First-principles data

## ilmenite-type MgGeO₃ in R3̄
r²SCAN0 results
calculated smallest direct band-gap energy E_g,dir: 7.66 eV
ρ: 5.09 g/cm3
energy above the convex hull of competing phases: 9 meV per atom
measured: density 4.97 g/cm³ (ilmenite); MgGeO3 (Pbca): optical gap 5.68 eV (polycrystal, 295 K, diffuse reflectance)

## Be2VF7 in Imma
r²SCAN+U results
calculated smallest direct band-gap energy E_g,dir: 1.72 eV

## Zn₂P₂Se₆ in R3̄
HSE results
calculated smallest direct band-gap energy E_g,dir: 2.50 eV

## Cr₄GeS₈ in F4̄3m
r²SCAN results
calculated smallest direct band-gap energy E_g,dir: 0.52 eV

## CsLuCd₃Te₅ in R3m
r²SCAN results
calculated smallest direct band-gap energy E_g,dir: 1.60 eV

## Ra₂AcBiO₆ in I4/m
HSE results
calculated smallest direct band-gap energy E_g,dir: 3.83 eV

## Be₂PN₃ in Cmc2₁
r²SCAN results
calculated smallest direct band-gap energy E_g,dir: 5.71 eV

## AgCd₂GaO₄ in I4̄2m
HSE results
calculated smallest direct band-gap energy E_g,dir: 1.26 eV
ρ: 6.47 g/cm3
energy above the convex hull of competing phases: 28 meV per atom

## CuFeF₆ in P312
r²SCAN results
calculated smallest direct band-gap energy E_g,dir: 1.01 eV

## Cs₂AuAlAs₂ in Ibam
HSE results
calculated smallest direct band-gap energy E_g,dir: 2.00 eV

## CsCa(NO₂)₃ in R3
HSE results
calculated smallest direct band-gap energy E_g,dir: 4.83 eV
ρ: 2.94 g/cm3
energy above the convex hull of competing phases: 112 meV per atom

## LaNb₃O₆ in Cm
r²SCAN results
calculated smallest direct band-gap energy E_g,dir: 1.86 eV

## Ba₃Y₄O₉ in R32
r²SCAN results
calculated smallest direct band-gap energy E_g,dir: 3.87 eV
measured: Ba3Y4O9 (R3): band gap 5.59 eV (powder, diffuse reflectance)

## Zn₂NF in I4₁/amd
HSE results
calculated smallest direct band-gap energy E_g,dir: 1.87 eV

## Ba₂Zn₂Te₃F₂ in I4̄m2
HSE results
calculated smallest direct band-gap energy E_g,dir: 2.32 eV

## Rb₂CuTaS₄ in Fddd
r²SCAN+rVV10 results
calculated smallest direct band-gap energy E_g,dir: 2.75 eV

## half-Heusler LuNiSb in F-43m
HSE results
calculated smallest direct band-gap energy E_g,dir: 1.53 eV
calculated band gap with SOC: 0.31 eV

## Cu₃VO₄ in I4̄2m
r²SCAN results
calculated smallest direct band-gap energy E_g,dir: 0.55 eV
measured: optical gap 1.17 eV (roughly, at an unstated temperature, by diffuse reflectance, on a powder)

## BaHfCl₆ in F4̄3m
HSE results
calculated smallest direct band-gap energy E_g,dir: 5.05 eV

## K₂NaInF₆ in Fm3̄m
HSE results
calculated smallest direct band-gap energy E_g,dir: 7.66 eV
ρ: 3.42 g/cm3
energy above the convex hull of competing phases: 11 meV per atom

## CaPtF6 in R-3
HSE results
calculated smallest direct band-gap energy E_g,dir: 4.97 eV

## Ba₂CoUO₆ in Fm3̄m
r²SCAN+U results
calculated smallest direct band-gap energy E_g,dir: 1.51 eV

## CsAgWO₄ in I4̄
r²SCAN+rVV10 results
calculated smallest direct band-gap energy E_g,dir: 3.40 eV

## Mg(BrO₃)₂ in P2₁/c
r²SCAN results
calculated smallest direct band-gap energy E_g,dir: 5.00 eV